Simulation summary

FeO [P2$_1$/c, monoclinic]
functional: r2SCAN+U
maximum spin polarization of the current over all directions: 0.0 %
largest altermagnetic band splitting: 0.00 eV
average altermagnetic spin splitting: 0.000 eV
stabilization energy of the best altermagnetic state over the best non-altermagnetic state: -18.4 meV per magnetic atom

CeCo2Ge2 [I4/mmm]
functional: r2SCAN
density: 8.10 g cm⁻³
ΔE vs. competing phases: -33 meV/atom
cohesive energy: 4.78 eV/atom
N(E$_F$): 0.78 per eV per atom

PrMg$_5$Pt$_2$ [Immm, orthorhombic]
functional: PBEsol
density: 6.38 g cm⁻³
N(E$_F$): 0.50 per eV per atom

ordered Rb$_{0.5}$Li$_{0.5}$PO$_3$ [C2, monoclinic]
functional: r2SCAN
enthalpy of formation: -2.43 eV/atom

hexagonal CsSmO2 [#194]
functional: HSE06
remark: 4f levels left out
theoretical E$_g$ (direct): 4.32 eV

Ca$_2$NiWO$_6$ [P2$_1$/c, monoclinic]
functional: PBE
atomic volume: 11.7 Å³/atom
measured: volume = 11.50 Å³/atom (diffraction)

BaPt$_2$Al$_4$Sn [P4mm, tetragonal]
functional: r2SCAN
magnetization M: 0.00 Bohr magnetons per atom

ThUTe [P4mm, tetragonal]
functional: r2SCAN+rVV10
enthalpy of formation: -0.53 eV/atom

SmOF [P63mc]
functional: vdW-DF-cx
remark: 4f levels left out
theoretical E$_{gap}$: 4.75 eV

BaSrZrO$_4$ [Pbcm, orthorhombic]
functional: r2SCAN
density: 5.57 g cm⁻³
ΔE vs. competing phases: 33 meV/atom
cohesive energy: 6.37 eV/atom

RbMnZrF$_7$ [Cmcm, orthorhombic]
functional: r2SCAN
remark: the magnetic order is undecided
magnetization M: 0.00 Bohr magnetons per atom

FeB$_2$O$_4$ [C222$_1$, orthorhombic]
functional: r2SCAN+U
largest atomic magnetic moment: 3.37 Bohr magnetons
spontaneous magnetization: 0.00 T
energy of the lowest non-ferromagnetic order relative to the ferromagnetic state: -17 meV per magnetic atom

Rb2NaTaS4 [I-42m]
functional: r2SCAN+rVV10
magnetization M: 0.00 Bohr magnetons per atom

ZrCuSiP [P4/nmm]
functional: r2SCAN
density: 5.83 g cm⁻³
cohesive energy: 5.20 eV/atom
N(E$_F$): 0.139 per eV per atom

Rb$_2$AgAu [Fm$\bar{3}$m, cubic]
functional: HSE06
theoretical E$_{gap}$: 0.00 eV

ScPd2Ge [Pnma]
functional: r2SCAN
magnetization M: 0.00 Bohr magnetons per atom

RbRa$_3$Co$_4$O$_{12}$ [Pmm2, orthorhombic]
functional: r2SCAN+U
atomic volume: 14.1 Å³/atom

Li$_4$Mo$_5$F$_{19}$ [C2/c, monoclinic]
functional: r2SCAN+U
largest atomic magnetic moment: 1.71 Bohr magnetons
spontaneous magnetization: 0.00 T
energy of the lowest non-ferromagnetic order relative to the ferromagnetic state: -2 meV per magnetic atom

KSO$_3$F·H$_2$O [Cc, monoclinic]
functional: r2SCAN+rVV10
atomic volume: 12.9 Å³/atom

MgSnO3 [R3c]
functional: r2SCANh
enthalpy of formation: -2.31 eV/atom

KCO2F [Cm]
functional: PBE0
magnetization M: 0.00 Bohr magnetons per atom

LiCuFeS$_2$ [P2$_1$/m, monoclinic]
functional: r2SCAN
enthalpy of formation: -0.74 eV/atom

Cs4Al3F13 [P4/mmm]
functional: r2SCAN
magnetization M: 0.00 Bohr magnetons per atom

danburite (CaSi$_2$B$_2$O$_8$)
functional: DD-r2SCANH
theoretical E$_{gap}$: 9.90 eV